DFT results

| Compound | Space group | System | Theory | Remark | Result | experiment |
|---|---|---|---|---|---|---|
| sapphire (alumina) | - | Pt substitutional on Al (Pt(Al)), 1 of 16 replaced | r²SCAN | - | calculated widest gap near the Fermi level 2.557 eV; calculated gap between filled and empty levels 0.000 eV | undoped Al2O3 (R-3c): band gap = 8.8 eV |
| CsNaTlBi | #160 | neutral interstitial Tl (Tl(i)), 32-atom simulation cell | r²SCAN+D4 | doubtful | net spin moment of the cell 0.334 μB; largest spin moment on one atom 0.049 μB | - |
| Zr4GaSi | I422 | neutral Zr vacancy, 24-atom cell | r²SCAN | - | density of states within about 0.4 eV of the Fermi level 0.871 states/eV per atom | - |
| B2PSb(11-20) slab | #160 | t_film = 10.4 Å | HSE06 | - | ionization potential 5.05 eV | - |
| RuIr(11-20) slab | #187 | t_film = 6.8 Å | r²SCAN | - | density of states within about 0.2 eV of the Fermi level 1.384 states/eV per atom | - |
| ScHfIr2(110) slab | #123 | t_film = 6.6 Å | HISS | - | calculated band gap 0.00 eV | - |
| Ta4N5 | - | thin film exposing the (100) face, ~14 Å thick, outermost N replaced by C | r²SCAN | doubtful | work function 3.66 eV | - |
| PdAuIn4(101) slab | #123 | t_film = 14.9 Å | HSE06 | - | work function 4.03 eV | - |
| SrMg3Cu | #11 | - | r²SCAN | - | density of states within about 0.2 eV of the Fermi level 0.501 states/eV per atom | - |
| TiMoSi | Pnma | (001) surface, 16.1 Å film | r²SCAN+D3(BJ)-ATM | - | density of states within about 0.2 eV of the Fermi level 0.590 states/eV per atom | - |
| SrIn2Bi(100) slab | #59 | t_film = 9.7 Å | r²SCAN+SOC | - | density of states within about 0.2 eV of the Fermi level 0.359 states/eV per atom | - |
| Cu3Au-type Pt3Sn | - | - | vdW-DF2 | - | volume 18.6 Å³/atom | volume = 16.00 Å³/atom (diffraction) |